DFT results

- tetragonal barium acetylide: HSE06 volume 23 Å³/atom
- cubic TbMg in Pm-3m, cubic: r2SCAN volume 27 Å³/atom [lab value: volume 27.35 Å³/atom (diffraction)]
- tetragonal cadmium silicon diphosphide in I-42d, tetragonal: HSE06 volume 21 Å³/atom
- CsCuMgTe2 in P2/m: r2SCAN+rVV10 volume 31 Å³/atom
- trigonal Cu<sub>2</sub>SeI in P-3m1, trigonal: r2SCAN volume 23 Å³/atom
- tetragonal NaLi<sub>3</sub>TiO<sub>4</sub> in I4/m, tetragonal: r2SCAN+rVV10 volume 11 Å³/atom
- ThAuCd in P-62m: r2SCAN volume 24 Å³/atom
- tetragonal PdAgAl<sub>4</sub> in P4/mmm, tetragonal: r2SCAN volume 18 Å³/atom